DFT results

Sc4SnS2 [Cmcm] by r²SCAN+rVV10 -> volume 20.3 Å³ per atom
GaP by r²SCAN -> volume 20.2 Å³ per atom [measured: volume = 20.24 Å³/atom (diffraction)]